Compound	Symmetry	System	Functional	Remark	Result	lab value
HfTi3O8	Immm	+1.2% biaxial strain in the (001) plane	GGA-PBE	-	directionally averaged hole effective mass (harmonic mean) 2.505 m_0; strain energy 5.290 meV/atom; half-trace of the in-plane stress tensor (compression negative) 6.534 GPa	-
In4Ga4P5As3	Cm	-	SevenNet-l3i5 (machine-learned potential)	-	heat of formation -0.30 eV/atom	-
SnGeSi	P-3m1	-	DFT-LDA	-	mean density of states in a window of roughly ±0.2 eV centred on EF 0.055 states/eV per atom	-
rock-salt InSb	Fm3̄m	-1% [111] uniaxial strain	PET-MAD-S 1.6 (machine-learned potential)	without LO-TO splitting	highest-frequency Γ mode without LO–TO splitting 99 1/cm	unstrained InSb (F-43m): highest zone-centre phonon 179.5 cm⁻¹ (300 K, THz-TDS and far-FTIR reflectivity)
tetragonal Na₄IrO₄	I4/m	P = 15 GPa	GGA-PBEsol	-	wavenumber of the lowest-lying optical phonon at the Brillouin zone centre (negative if imaginary) 156.2 1/cm	-
GaTiTaO6	P42nm	at 7.5 GPa	GGA-PBEsol	-	mean atomic volume 10.4 Å³/atom	-
trigonal In₄AlGaAs₄Sb₂	P3m1	-1.6% [11̄00] uniaxial strain	GGA-PBEsol	-	mean atomic volume 28.3 Å³/atom	-
GeCrTe₃	-	sheet	GGA-PBE	-	maximum local spin moment 2.986 μB	-
tetragonal Ga₅PSb₄	P4/mmm	-	DFT-LDA	-	mean atomic volume 20.5 Å³/atom	-
hexagonal Ta₃CrC₂	P6₃/mmc	-	MACE-MPA-0 (machine-learned potential)	-	C44 100.2 GPa; ν_VRH 0.316; longitudinal sound velocity vl (polycrystalline) 5.253 km/s; polycrystalline shear wave velocity 2.722 km/s; Debye characteristic temperature from elastic data 385.7 K	-
Hf2S3Se	P3m1	+3.38% shear strain between [0001] and [11-20]	PBE+D3(BJ)	doubtful	conduction-band effective mass 0.61 m_0	-
rhombohedral HfZrC₂	R3̄m	P = 5 GPa	SevenNet-l3i5 (machine-learned potential)	-	mean atomic volume 12.6 Å³/atom	-
hexagonal MgCo₆Ge₆	P6/mmm	+3.6% [112̄0] uniaxial strain	DFT-LDA	-	mean density of states in a window of roughly ±0.4 eV centred on EF 0.641 states/eV per atom	-
orthorhombic BaGe	Cmcm	+2% [001] uniaxial strain, lateral dimensions fixed	GGA-PBE	-	total DOS at the Fermi energy 0.313 states/eV per atom; σ_uniaxial (tensile > 0) 1.156 GPa	-
PbTiCSn	Pmm2	-	PBE+D3(BJ)	-	lattice constant a 3.486 Å; unit cell dimension b 3.531 Å; lattice constant c 7.057 Å; theoretical density 7.375 g/cm³; mean nearest-neighbour distance 2.271 Å; shortest center-to-vertex distance in the Sn coordination polyhedron 2.152 Å	-
tetragonal Mn₃S₂Se	I4̄m2	-	PET-OMat-S (machine-learned potential)	not the ground state; without LO-TO splitting	highest-frequency Γ mode without LO–TO splitting 278 1/cm	-
tetragonal Ca₂TiTaO₆	P4/mmm	-	GGA-PBE	-	mean atomic volume 12.4 Å³/atom	-
BaNi9As5	P63/mmc	-	GGA-PBE	-	theoretical lowest unoccupied minus highest occupied band energy on the Brillouin-zone sampling grid (can exceed the band gap, 0 if smaller than 0.1 eV) 0.00 eV	-
tetragonal Sc₄AlN₅	I4/mmm	P = 2.5 GPa	r²SCAN	without LO-TO splitting	highest-frequency Γ mode without LO–TO splitting 800 1/cm	-
calcite LuBO₃	R3̄c	under biaxial strain of +2% in the (0001) plane	CHGNet 0.3.0 (machine-learned potential)	-	mean atomic volume 11.5 Å³/atom	unstrained LuBO3 (R-3c): volume 11.31 Å³/atom (diffraction)
AsSb3Se2Te4	R3m	-	MACE-MPA-0+D3(BJ) (machine-learned potential)	-	heat of formation -0.14 eV/atom	-
orthorhombic CdZnSSe	Pmm2	-0.8% [001] uniaxial strain	Stillinger-Weber (force field)	without LO-TO splitting	highest-frequency Γ mode without LO–TO splitting 430 1/cm	-
rhombohedral Zn₂HfSnO₆	R3	under biaxial strain of +0.8% in the (112̄0) plane	GGA-PBEsol	-	conduction-band effective mass 0.29 m_0	-
MoTa3Co8	P3m1	-	EAM (force field)	-	incompressibility 186 GPa	-
Y3In2Ga3	P-6m2	-	GGA-PBE	-	mean density of states in a window of roughly ±0.2 eV centred on EF 0.870 states/eV per atom	-
tetragonal LaAgSb₂	P4/nmm	under biaxial strain of -1.2% in the (100) plane	r²SCAN	-	mean atomic volume 26.4 Å³/atom	-
monoclinic CoNi₃GeSi₃	Pm	under biaxial strain of -1% in the (001) plane	GGA-PBEsol	doubtful: the average over energy may be far from the value at the Fermi level itself, and can even change the other way	mean density of states in a window of roughly ±0.2 eV centred on EF 0.281 states/eV per atom	-
orthorhombic NbMoS₄	Pmma	P = 2 GPa	GFN1-xTB (tight binding)	-	mean atomic volume 16.3 Å³/atom	-
α-Sn	-	-	r²SCAN	-	total DOS at the Fermi energy 0.016 states/eV per atom	-
trigonal In₂Ga₆Te₃Se₅	P3m1	[11̄00]–[0001] shear strain: +1.2%	SevenNet-0+D3(BJ) (machine-learned potential)	-	strain energy 0.074 meV/atom; τ 0.072 GPa	-
MnFe6Pt2Pd	P4mm	+1% uniaxial strain along [001], other dimensions held	SevenNet-l3i5 (machine-learned potential)	doubtful: it relaxed to a cell whose proportions differ from the given one's by over 8%	strain energy 1.086 meV/atom; σ_uniaxial (tensile > 0) 2.695 GPa	-
CuPt-ordered GaAlAs₂	R3m	-	DFT-LDA	-	theoretical minimum direct energy gap 0.675 eV	-